Calculated properties

formula, space group, system, method, remark, result, experiment
orthorhombic Ge1 Si1 Ti1, Fdd2, 1.5 GPa, PET-OMAD-S (machine-learned potential), -, mean atomic volume 14 A^3/atom, -
monoclinic Al1 As1 Ga3 P3, Cm, +1.5% (010) biaxial strain, DFT-PBE, -, mean atomic volume 22 A^3/atom, -
rhombohedral Ni3 O6 Se1, R3, -, PBE+U, not the ground state, maximum local spin moment 1.805 Bohr magnetons, -
trigonal Ga1 In1 P2, P3m1, -, GW (G₀W₀@PBE), -, calculated band gap Eg 1.0 eV, "In0.5Ga0.5P (alloy): band gap 1.99 eV (13 K, direct)"
cubic In4 P3 Sb1, P4̄3m, +4.5% (001) biaxial strain, GFN1-xTB (tight binding), -, total energy per atom referenced to zero strain 19.83 meV per atom; average in-plane stress (tensile positive) 2.483 GPa, -
hexagonal WS₂ (tungsten disulfide), P6₃/mmc, +3.6% (0001) biaxial strain, PBE+D3(BJ), -, electron effective mass 0.41 m0, -
rhombohedral Ga2 N4 Sc1 Y1, R3̄m, -, DFT-PBEsol, -, electron effective mass 0.43 m0, -
orthorhombic Nb1 O5 Ta1, Cmmm, -, DFT-r2SCAN, -, mean atomic volume 19 A^3/atom, -
IrO2, P42/mnm, -, RPBE, without LO-TO splitting, highest Γ-point phonon frequency 704 cm-1, "highest zone-centre phonon 752 cm⁻¹ (rutile, Raman scattering)"
cubic Mo2 Ta1 W1, Fm3̄m, -, DFT-PBE, -, frequency of the lowest Γ-point optical mode (negative values denote imaginary frequencies) 159.7 cm-1, -
hexagonal GaS (gallium(II) sulfide), P6₃/mmc, NiAs-type before relaxation, DFT-PBE, doubtful: it includes the strain energy of another functional's geometry, energy difference ΔE with respect to the P63/mmc phase 311.3 meV per atom, -
epsilon-Ag₃Sn, Pmmn, +1.5% (010) biaxial strain, DFT-PBEsol, -, cell length a 4.858 Å; length of lattice vector b 5.843 Å; c-axis length 5.201 Å; density 9.950 g/cm^3; average nearest-neighbor distance 2.916 Å; minimum distance from Sn to its nearest neighbors 2.922 Å, "Ag3Sn (Pmmn): a = 4.78, b = 5.968, c = 5.184 Å (diffraction, on the paper's own axes); unstrained Ag3Sn (Pmmn): density 9.83 g/cm³ (aged filings)"
orthorhombic As2 Co6 Mn2 P1, Pmmn, -, DFT-PBE, -, heat of formation -0.2 eV/atom, -
DyPtBi, F-43m, -, TPSS, -, net magnetization 1.6 μ_B/atom, -
hexagonal Mg1 Zn1, P6̄m2, -0.75% (0001) biaxial strain, DFT-r2SCAN, -, frequency of the lowest Γ-point optical mode (negative values denote imaginary frequencies) 140.4 cm-1, -
As₂S₃ (arsenic trisulfide), -, isolated sheet, DFT-PBEsol, -, cell length a 4.153 Å; length of lattice vector b 11.38 Å; average nearest-neighbor distance 2.267 Å; thickness excluding van der Waals radii 2.673 Å, -
tetragonal Cu1 F1 Ge1 P1, P4/mmm, -, SCAN, doubtful: it includes the strain energy of another functional's geometry, heat of formation -0.6 eV/atom, -
trigonal Al2 In1 N4 Sc1, P3m1, -, DFT (LDA), -, calculated band gap Eg 1.7 eV, -
MoO₂ (molybdenum dioxide), -, "isolated sheet, +4% in-plane biaxial strain", DFT-PBEsol, -, average nearest-neighbor distance 2.058 Å; thickness excluding van der Waals radii 2.382 Å; minimum distance from O to its nearest neighbors 2.058 Å; maximum first-shell O–neighbour separation r_max 2.058 Å, -
zirconium thallium carbide MAX phase, -, +1.5% (112̄0) biaxial strain, DFT-PBEsol, -, cell length a 3.372 Å; c-axis length 15.09 Å; density 9.014 g/cm^3; average nearest-neighbor distance 2.512 Å; minimum distance from C to its nearest neighbors 2.284 Å; maximum first-shell C–neighbour separation r_max 2.308 Å, "unstrained Zr2TlC (M2AX (211 MAX phase), P63/mmc): a = 3.36, c = 14.78 Å, density 9.17 g/cm³ (theoretical density from lattice parameters)"
Br4 Ni1 Sn1, -, "isolated sheet, with the lattice vectors of CoNiBr₄", DFT-PBEsol, -, average nearest-neighbor distance 2.606 Å; thickness excluding van der Waals radii 3.693 Å; avg. NN distance at the Sn site (6 neighbors) 2.830 Å, -
monoclinic Cu7 In1 O4, C2/m, -, DFT-PBEsol, -, frequency of the lowest Γ-point optical mode (negative values denote imaginary frequencies) 32.93 cm-1, -
tetragonal Ga1 Mg2 P4 V1, I4̄, -1% (100) biaxial strain, DFT-PBEsol, -, total energy per atom referenced to zero strain 0.761 meV per atom; average in-plane stress (tensile positive) -0.564 GPa, -
AuTlAsCl, P3m1, at 4 GPa, DFT-r2SCAN, -, calculated band gap Eg 0.0 eV, -
trigonal C3 Ge1 Si3 Sn1, P3m1, -, TPSS, -, mean atomic volume 14 A^3/atom, -
orthorhombic As2 B5 Ga1 N4, Amm2, -, DFT (LDA), -, heat of formation -0.2 eV/atom, -
monoclinic N2 O1 Si1 Ti1, Cc, -, DFT-PBEsol, without LO-TO splitting, highest Γ-point phonon frequency 947 cm-1, -
orthorhombic Cd1 S1 Se1 Zn1, Pmm2, -, LAK, -, mean atomic volume 25 A^3/atom, -
NbWAl10, P312, "+3% biaxial strain in the (0001) plane, other dimensions held", MACE-MPA-0 (machine-learned potential), -, total energy per atom referenced to zero strain 24.84 meV per atom; average in-plane stress (tensile positive) 7.777 GPa, -
monoclinic La1 Lu1 O8 Ta2, C2, -, MACE-MPA-0 (machine-learned potential), -, G_Hill 60.61 GPa; VRH Young's modulus 159.4 GPa; isotropic Poisson ratio (VRH) 0.315; longitudinal wave velocity of the polycrystalline aggregate 5.119 km s⁻¹; polycrystalline transverse sound velocity 2.661 km s⁻¹; Debye characteristic temperature from elastic data 377.1 K, -
In2 Se1 Te1, -, "isolated sheet, +1.5% in-plane biaxial strain", DFT-r2SCAN, -, total energy per atom referenced to zero strain 3.408 meV per atom; mean normal membrane stress (tension positive) 0.926 N/m, -
fcc aluminum, -, -, DFT-PBE, -, density of states within about 0.2 eV of the Fermi energy 0.387 states/eV per atom; average electron speed at the Fermi level 14.97 10⁵ m/s; G_Hill 32.94 GPa; VRH Young's modulus 86.75 GPa; elastic stiffness coefficient c11 116.3 GPa; elastic stiffness coefficient c12 60.25 GPa, "shear modulus 27 GPa (99.5% pure), Young's modulus 68.9 GPa (fcc, 298 K), C11 106.75 GPa (single crystal, 298 K), C12 62 GPa (fcc, single crystal, 298 K)"